Calculated properties

- Ag6 Au2 Mn1 in P-1, -2% uniaxial strain along [100]: HSE06 density of states within about 0.2 eV of the Fermi level 0.253 states/eV per atom, spin polarisation near the Fermi level -6.91 %, largest spin moment on one atom 4.540 μB
- WBi2 in I4/mcm: r2SCAN volume 23.9 Å³ per atom
- Ba2SOCl2 in C2, on the lattice of Ca2SOCl2: HSE06+D3 mean electron mass 0.84 electron masses
- C1 Ru1 Ti2 in P6_3/mmc: PET-OMat-S (machine-learned potential) bulk modulus 197 GPa
- C5H4N2Se2 in P2_1/m: r2SCAN+D3(BJ) shortest distance from Se to its first shell of neighbours 1.853 Å, longest distance from Se to its first shell of neighbours 1.886 Å
- Co5Pd in P4/mmm, +1.5% biaxial strain in the (110) plane: PBEsol volume 11.3 Å³ per atom
- S4 Se2 Sn2 Zr1 in Cm, +2.4% uniaxial strain along [010]: HSE06+D3 mean electron mass 0.68 electron masses
- TaCo in Pmma: HSEsol+SOC density of states within about 0.4 eV of the Fermi level 0.702 states/eV per atom
- Zn2P2O7 (zinc diphosphate) in P2_1/c: PET-OMat-S (machine-learned potential) bulk modulus 71 GPa
- CrTe2 in Pnnm, +1% biaxial strain in the (001) plane: OFR2 (remark: not the ground state) net moment 0.00 μB per atom [observed: unstrained CrTe2 (P-3m1): saturation moment per atom 0.5667 μB]
- Gd1 Lu1 O3 in P6_3/mmc, on the lattice of GdScO3: PBEsol largest spin moment on one atom 6.761 μB
- Fe1 La1 Si3 in I4mm, -3% uniaxial strain along [110]: SCAN calculated band gap 0.00 eV
- double perovskite MgLa2GeO6, -1% biaxial strain in the (0001) plane: DD-PBE0 calculated band gap 6.46 eV
- Ga1 Se1 Te1 in P1: r2SCAN (remark: doubtful) static permittivity 17.0
- Bi1 In9 Ni5 in P31m: HSE06 volume 19.9 Å³ per atom
- Ag2 Ge1 Mg1 Se4 in C2: r2SCAN volume 25.8 Å³ per atom
- CsMnOSe in P4/nmm, on the lattice of TlMnOSe: BEEF-vdW density of states within about 0.2 eV of the Fermi level 0.732 states/eV per atom, spin polarisation near the Fermi level 96.02 %, largest spin moment on one atom 3.843 μB
- C1 Cr1 Mo1 Si2 Y2 in Cm: PBEsol energy of formation -0.64 eV per atom
- F6 I1 Tl1 in R-3m: r2SCAN calculated band gap 3.87 eV
- C8H10N2Se6 in P1: rVV10 density 2.827 g/cm³, mean distance to the nearest neighbour 1.300 Å, lattice constant a 6.020 Å, lattice constant b 6.294 Å, lattice constant c 10.10 Å, mean distance from the Se site to its first shell of neighbours 1.743 Å
- Cl6 Ge1 Mn2 in C2/m, spins up-down-up-down: rVV10 net moment 0.00 μB per atom
- Se1 Te1 in F-43m: AM05 density of states within about 0.2 eV of the Fermi level 0.964 states/eV per atom, mean Fermi velocity 4.670 10⁵ m/s, energy relative to the P1 structure 471.0 meV/atom
- In1 Sr1 in R-3m, started as CuPt type: PBEsol energy of formation -0.22 eV per atom
- Al1 La2 Mn1 O6 in P4/mmm: WC net moment 0.40 μB per atom